DFT results

Ga2TeSe in P63mc / mTASK / orientationally averaged effective hole mass (harmonic average) 0.433 m₀
K2TaNbO6 in Cm / r2SCAN+D3(BJ)-ATM / orientationally averaged electronic relative permittivity ε_r,∞ 4.887 / static refractive index n(0) averaged over directions 2.211; vs experimental value: KTa0.5Nb0.5O3 (alloy): refractive index = 2.275 (film, at 488 nm)
MgHg2ZnTe4 in P-4m2 / DFT-PBEsol (remark: without LO-TO splitting) / maximum zone-center phonon frequency (no LO-TO splitting) 269 cm^-1
tantalum digermanide (TaGe2) in I4/mmm / optB86b-vdW / V/N 16.4 Å3/atom; vs experimental value: TaGe2 (P6222): volume = 15.79 Å³/atom (diffraction)
V6NiGa in Pm-3 / DFT-PBEsol / 589 nm reflectivity 65.73 % / refractive index at 589 nm 3.213 / optical constant k at λ = 589 nm 4.445 / refractive index at 193 nm 0.984 / optical constant k at λ = 193 nm 2.296
Ru4FeAl3 in P4/mmm, uniaxially strained by -2.25% along [001], zero transverse strain / DFT-PBEsol / net magnetic moment μ 0.00 μ_B/atom
Mn2CoGe in P4/mmm, -1.5% biaxial strain parallel to (001) / PBEsol+SOC / net magnetic moment μ 1.24 μ_B/atom; vs experimental value: unstrained Mn2CoGe (F-43m): saturation moment per atom = 0.7475 μB (polycrystal, 5 K, SQUID)
15R-ZnS in R3m, -0.75% uniaxial strain along [0001] / Stillinger-Weber (force field) / V/N 19.7 Å3/atom; vs experimental value: unstrained ZnS (15-layer polytype, R3m): volume = 19.85 Å³/atom (diffraction)
HgMg4Se2Te3 in R3m, [11-20] axis strained uniaxially by +0.8% / DFT-HSE06 / computed minimum direct band gap 1.526 eV / orientationally averaged effective hole mass (harmonic average) 0.316 m₀
Ba6MgLi in I4/mmm / DFT-HSE06 / min. optical phonon freq. at Γ (imag. as negative) 38.35 cm^-1
TiCuAgF8 in P3m1, under 12 GPa / DFT-PBEsol (remark: doubtful) / V/N 11.5 Å3/atom
Sr2GaP2O8F2 in P21/c, -0.75% biaxial strain in the (001) plane / DFT-r2SCAN / V/N 12.7 Å3/atom